Pb4CdSTe4 (space group R-3m, no. 166) (under 6 GPa) was studied in HSE06, where its V/N equals 28.4 A^3/atom.
BaPdNiGa (space group R3m) was studied in MACE-MPA-0 (machine-learned potential), where its V/N equals 23.1 A^3/atom.
Within PBEsol, MgZn5S5Se (space group Cm, no. 8) is found to have a K0 of 72 GPa.
Within PBEsol, ordered FrK3Te1.5Se0.5 (space group Fmm2, no. 42) is found to have a calculated direct gap Eg,dir of 1.787 eV.
ordered CGe0.4Si0.6 (space group Imm2, no. 44) was studied in PBEsol, where its E_f equals 0.65 eV/atom.
Within rSCAN, BaAu2SnTe2Se2 (space group C2, no. 5) is found to have a harmonic mean of the directional hole effective masses of 0.634 m_e.
ordered Rb0.5K0.5SbS2 (space group C2, no. 5) was studied in r²SCAN+SOC, where its electron band mass equals 0.64 m_e.
YGe2 (space group P6/mmm) was studied in LDA, where its DOS within ~0.2 eV of EF equals 0.449 states/eV per atom and its mean Fermi speed equals 7.229 10⁵ m/s.
Within r²SCAN, Cs2Ca2AsBi (space group P4mm, no. 99) is found to have an electron band mass of 0.21 m_e.
Within PBEsol, Sc2GaN3 (space group I4/mmm) (+1% biaxial strain in the (001) plane) is found to have a lowest q = 0 optical phonon frequency ν_opt (minus sign if imaginary) of -63.98 cm^-1.
PbZn3S3Te (space group P3m1, no. 156) (fixed HgZn3S3Te cell) was studied in GW (G0W0 from HSE06), where its calculated direct gap Eg,dir equals 2.048 eV.
Within PBEsol, CaAuAs (space group P-6m2, no. 187) is found to have a DOS within ~0.2 eV of EF of 0.294 states/eV per atom, a mean Fermi speed of 4.639 10⁵ m/s, a VRH shear modulus G of 27.57 GPa, a polycrystalline Young's modulus (Hill) of 72.92 GPa, a C11 of 152.6 GPa and a C12 of 96.48 GPa.
Within PET-OMat-S+D3(BJ) (machine-learned potential), Al2Te5 (space group Cmc21, no. 36) is found to have a V/N of 31.4 A^3/atom.
NaLiHfF6 (space group P312, no. 149) was studied in r²SCAN (remark: doubtful), where its harmonic mean of the directional hole effective masses equals 2.389 m_e.
In experiments on LiGaSe2 (I-42d), the band gap is 3.3 eV (powder, diffuse reflectance). chalcopyrite lithium gallium selenide was studied in evGW0@r²SCAN, where its calculated band gap equals 3.91 eV.
WZnAl2 (space group I-4m2, no. 119) (biaxial ε∥ = -2%, (001) plane) was studied in PET-OMat-S (machine-learned potential), where its strain energy Es equals 13.55 meV per atom and its mean in-plane stress (negative in compression) equals -7.719 GPa.
AgCuAl2 (space group I4/mmm, no. 139) was studied in PBEsol, where its V/N equals 14.7 A^3/atom.
Bi4Se4Br3Cl (space group Cm) was studied in LDA, where its V/N equals 29.2 A^3/atom.
Within r²SCAN, Zn2Ge (space group Fm-3m, no. 225) is found to have a unit-cell edge length a of 5.958 Å, a calculated density of 6.389 g/cm³, an average nearest-neighbor distance of 2.580 Å and a mean bond length at the Zn site for 4-fold coordination of 2.580 Å.
In experiments on ZnSnP2 (I-42d), the formation enthalpy is -86.6 kJ/mol. Within PBEsol, zinc tin phosphide (space group P-4m2, no. 115) is found to have an E_f of -0.18 eV/atom.
MnCo2Al (space group Fm-3m, no. 225) (biaxial ε∥ = +2.4%, (111) plane) was studied in LDA, where its V/N equals 11.1 A^3/atom.
Within r²SCAN, CaNi4O8 (space group R-3m, no. 166) (biaxial ε∥ = +1.5%, (0001) plane) is found to have a largest single-site spin moment (m_max) of 1.692 Bohr magnetons, a strain energy Es of 5.428 meV per atom and a mean in-plane stress (negative in compression) of 4.832 GPa.
Pt3Al (space group Pm-3m, no. 221) ((110) in-plane biaxial strain of +1.6%, no out-of-plane cell relaxation) was studied in PBEsol, where its calculated band gap equals 0.00 eV.
Within EAM (force field), Zr4PtCu (space group Cmmm) (remark: doubtful: it relaxed to a cell whose proportions differ from the given one's by over 8%) is found to have a lowest q = 0 optical phonon frequency ν_opt (minus sign if imaginary) of 54.90 cm^-1.
Within r²SCAN, In7PAs6 (space group R3m, no. 160) is found to have a V/N of 28.1 A^3/atom.
Experiment gives LaVO4 (monoclinic monazite, P21/c) a band gap of 3.5 eV (powder). tetragonal LaVO4 (space group I41/amd) was studied in SCAN0, where its calculated band gap equals 5.57 eV.
Within PET-OMAD-S (machine-learned potential), WTaNb2C2 (space group P3m1, no. 156) (remark: without LO-TO splitting) is found to have a highest Γ-point phonon frequency of 662 cm^-1.
Within PBEsol, Ga2AlBN4 (space group P-42m) (+1.5% shear strain between [100] and [001]) is found to have a strain energy Es of 1.257 meV per atom and a σ_shear of 2.804 GPa.
Sn5S2Se2Te (space group R3m) (-2.4% biaxial strain in the (10-10) plane) was studied in r²SCAN (remark: doubtful: the cell's symmetry or starting geometry may have kept it from a lower structure), where its strain energy Es equals 8.787 meV per atom and its mean in-plane stress (negative in compression) equals -0.963 GPa.
Within PBEsol, NaAuPbSe2 (space group P2/c, no. 13) is found to have a K0 of 29 GPa.
Ga3AlN2P2 (space group Cm) (-0.75% uniaxial strain along [010]) was studied in PET-OMat-S+D3(BJ) (machine-learned potential), where its strain energy Es equals 0.537 meV per atom and its tension-positive uniaxial stress equals -1.432 GPa.
Within vdW-DF-cx, MgYLu2O (space group P4/mmm) (on the lattice of MgYSc2O) is found to have a DOS within ~0.2 eV of EF of 0.590 states/eV per atom.